At the PBE level, N substituting for O (3-fold site) in monoclinic HfO2 (P21/c) (6.25% N) shows a net spin magnetisation per cell of 1 μB and a maximum local spin moment of 0.252 μB.

According to PBE, a neutral Hf-on-Mo antisite (3-fold site) in Hf2Mo2C3 (R3m) (28-atom cell) has a mean radial displacement of the defect's first coordination shell (positive outward) of 0.062 angstrom and a largest atomic shift in the host crystal of 0.094 angstrom.

According to PBEsol, a neutral Au antisite on the In site (site 3 of 5) in Au4In7Sb (Amm2) (24-atom cell, from the pure elements) has a defect formation energy of 0.4 eV.

According to LDA, Ga substituting for Sn in TiSnSe4 (P2/m) (1 in 4) has a mean density of states in a window of roughly ±0.4 eV centred on EF of 0.374 states/eV per atom.

According to PBEsol, ScNbC2 (R-3m) has a mean density of states in a window of roughly ±0.4 eV centred on EF of 0.175 states/eV per atom.

At the PBEsol level, BaSrBiCl(110) (P4/mmm) (9.9 Å film) shows a mean nearest-neighbour distance of 3.223 angstrom, a vertical distance between the film's topmost and bottommost nuclei of 6.942 angstrom and a shortest interatomic distance of 3.115 angstrom.

According to EAM (force field), Ni3Al4(001) (C2/m) (4.6 Å film) has a surface energy per unit area of 1.4 J/m^2.

According to PBE, the (100) surface of WTiO4 (I-4m2) (3.9 Å film) has a surface energy per unit area of 0.7 J/m^2.

According to MACE-MPA-0 (machine-learned potential), In2SnPb (I-42d) (remark: doubtful: the cell and its end members may not have kept one structure) has a mixing energy relative to InSn and InPb in the I-4m2 structure of -2.125 meV atom⁻¹.

According to LDA, h-TiAl2(100) (9.8 Å film) has a work function φ of 4.4 eV.

At the PBEsol level, NaCoOTe(11-20) (R3m) (6.5 Å film) (remark: doubtful: the cells may differ in a second way, such as a distortion that only some of them made, so their differences needn't come from the stated change) shows an EA of 3.9 eV.

As measured, TiO2 (rutile, P42/mnm) has a formation enthalpy of -942 kJ/mol (298 K). At the r2SCAN level, baddeleyite titania (remark: doubtful: it includes the strain energy of another functional's geometry) shows an enthalpy of formation of -3.3 eV atom⁻¹.

At the HSE06 level, bismuth(III) arsenate(001) (I4_1/a) (5.8 Å film) shows an ionization potential of 8.2 eV.

According to PBE, α-copper indium diselenide(110) (4.2 Å film) has a mean nearest-neighbour distance of 2.463 angstrom, a vertical distance between the film's topmost and bottommost nuclei of 2.724 angstrom and a shortest interatomic distance of 2.355 angstrom.

According to PBEsol, Zn substituting for Cu (site 1 of 2) in Cu3SbSe4 (I-42m) (1 in 12) has a lattice constant a of 5.653 angstrom, a lattice parameter c of 11.24 angstrom, an average nearest-neighbor distance at the 4-coordinate dopant site of 2.455 angstrom and a lattice volume change on a per-atom basis of 1.113 %.

At the r²SCAN+D3(BJ) level, beta-lithium aluminide(110) (Fd-3m) (6.7 Å film) (remark: doubtful) shows a mean density of states in a window of roughly ±0.2 eV centred on EF of 0.236 states/eV per atom.

According to PBEsol, InGaAlP3(11-20) (P3m1) (7.9 Å film) has an ionization potential of 5.5 eV.

At the PBEsol level, a (100) surface slab of NbWSi4 (about 8 Å thick ({001} on the underlying tetragonal axes), with Ge for the outermost Si) shows a work function φ of 4.4 eV.

According to PBEsol, a neutral Ge-site vacancy (site 2 of 5) in ordered Si0.5Ge2.5N4 (Pm) (28-atom cell, from the pure elements) has a defect formation energy of 9.4 eV.

When WS2 (R3m) is measured, the ionisation energy is 5.74 eV (film, 1 layer). At the LDA level, a sheet of 2H-WS2 (P63/mmc) (2 layers) shows an ionization potential of 5.5 eV.

As measured, SnSSe (alloy, P-3m1) has a band gap of 1.59 eV (nanostructure, diffuse reflectance). According to r2SCAN, a 2D sheet of SnSSe (P2_1/m) (2 layers) has a computed band-gap energy of 1.2 eV.

According to r2SCAN, In2GaAl3Sb2As4 (Cm) has an avg. distance from Sb to its 4 NNs of 2.689 angstrom and an avg. distance from As to its 4 NNs of 2.541 angstrom.

At the LDA level, TiPdSi2(010) (P2_1/m) (7.1 Å film) shows a mean density of states in a window of roughly ±0.2 eV centred on EF of 0.642 states/eV per atom.

At the PET-OMat-S (machine-learned potential) level, Si2CGe(010) (Cm) (3.4 Å film) shows a surface energy per unit area of 0.8 J/m^2.